formula  symmetry  method  ρ(300 K) [μΩ-cm]  lab value
hexagonal NiCuSn₂  P6₃/mmc, hexagonal  PBEsol  8.2  -
tetragonal MgHfH₄  P4/mmm, tetragonal  PBEsol  17.6  -
hexagonal LuHgIn  P6₃mc, hexagonal  r²SCAN  25.2  -
TlCu2S2  I4/mmm  r²SCAN  42.4  -
orthorhombic LaYAu₂  Amm2, orthorhombic  r²SCAN  31.9  -
CsCl-type MgRh  Pm-3m  r²SCAN  4.4  -
cubic Y₃PbC  Pm3̄m, cubic  r²SCAN  33.4  -
hexagonal Zr₄Re₃  P6/mmm, hexagonal  r²SCAN  36.3  -
hexagonal Zr₆CoAs₂  P6̄2m, hexagonal  r²SCAN  61.9  -
YbCu2Ge2  I4/mmm  r²SCAN  10.0  resistivity 20 μΩ cm (polycrystal, 295 K)
trigonal RbK₇ZnSn  P3m1, trigonal  r²SCAN  7.1  -
trigonal YAl₂C₂  P3̄m1, trigonal  PBEsol  12.1  -
LaPt  Cmcm  r²SCAN  18.2  -
orthorhombic Nb₃BN  Cmcm, orthorhombic  r²SCAN  30.6  -
tetragonal Li₃Pd₄Pb  I4/mmm, tetragonal  r²SCAN  10.2  -
tetragonal Th₂Hg  I4/mcm, tetragonal  PBEsol  39.8  -
Cs2Cd2SnSb  P4mm  r²SCAN  57.0  -
orthorhombic TiB  Cmcm, orthorhombic  PBEsol  14.4  TiB (rhombic, Pnma): resistivity 40 μΩ cm
LiPtH2  R-3m  PBEsol  4.5  -
orthorhombic HfSi  Cmcm, orthorhombic  r²SCAN  12.2  -
rhombohedral KCu₂Si  R3̄m, rhombohedral  r²SCAN  17.6  -
cubic CaRuH₃  Pm3̄m, cubic  r²SCAN  2.1  -
tetragonal ThRhAu  P4/nmm, tetragonal  PBEsol  18.9  -
TlCu2Se2  I4/mmm  PBEsol  34.7  -
D022 NbPd₃  -  r²SCAN  13.2  -
LiPtH  P-6m2  r²SCAN  5.2  -
W3MoC4  P-6m2  PBEsol  10.3  -
cubic Mg₄RhPd₃  Im3̄m, cubic  r²SCAN  5.0  -
hexagonal YTiB₄  P6/mmm, hexagonal  r²SCAN  8.1  -
CsCl-type YIn  -  PBEsol  27.7  -
ZrSnPo  P4/nmm  r²SCAN  37.5  -
CsCl-type ScAl  -  PBEsol  15.5  -